DFT results

When C4H6N2S2Sn (Pmmn) is measured, the volume is 13.92 Å³/atom (174 K, diffraction). According to r²SCAN+D3(BJ), orthorhombic C4H6N2S2Sn in Pmmn has a V/N of 13.6 Å3/atom. According to HSE06 hybrid DFT, orthorhombic SnSbSe in Pnna (constrained to the SnAsSe lattice) has a theoretical minimum vertical band gap of 1.653 eV.